{"formula": "chalcopyrite magnesium silicon nitride", "sg": "#122", "xc": "SevenNet-0 (machine-learned potential)", "average volume per atom [Å3/atom]": 10.8}
{"formula": "BST 50/50", "sg": "#160", "case": "+2% (0001) biaxial strain", "xc": "PBEsol+SOC", "average volume per atom [Å3/atom]": 12.6}
{"formula": "NbTi₂ZrSi₈", "sg": "#6", "case": "+2% axial strain in the [100] direction", "xc": "DFT-PBE", "average volume per atom [Å3/atom]": 15.3}
{"formula": "TiMoS₃Te", "sg": "#156", "xc": "PBE+D3(BJ)", "average volume per atom [Å3/atom]": 19.2}
{"formula": "GaInSeTe", "sg": "#187", "xc": "PET-OMat-S+D3(BJ) (machine-learned potential)", "average volume per atom [Å3/atom]": 29.5}
{"formula": "Hf₂InLiO₆", "sg": "#146", "case": "-2% axial strain in the [0001] direction", "xc": "MACE-MPA-0 (machine-learned potential)", "average volume per atom [Å3/atom]": 12.4}
{"formula": "GeSi3O8", "sg": "Immm", "case": "+1.5% biaxial strain in the (001) plane", "xc": "PET-MAD-S 1.6 (machine-learned potential)", "average volume per atom [Å3/atom]": 8.4}
{"formula": "strontium titanium oxide", "sg": "#194", "case": "+2% axial strain in the [11̄00] direction", "experiment": "unstrained SrTiO3 (Pm-3m): volume 11.85 Å³/atom (diffraction)", "xc": "MACE-MPA-0+D3(BJ) (machine-learned potential)", "average volume per atom [Å3/atom]": 12.5}
{"formula": "CuPbK₂Br₆", "sg": "#225", "xc": "DFT-PBEsol", "average volume per atom [Å3/atom]": 31.5}
{"formula": "HfSn2S3Se3", "sg": "P3m1", "xc": "DFT (LDA)", "average volume per atom [Å3/atom]": 22.6}
{"formula": "alpha-Ti₃C₂Si", "experiment": "volume 11.96 Å³/atom (diffraction)", "xc": "DFT (LDA)", "average volume per atom [Å3/atom]": 11.5}
{"formula": "TaHfN₂", "sg": "#187", "xc": "DFT (LDA)", "average volume per atom [Å3/atom]": 10.6}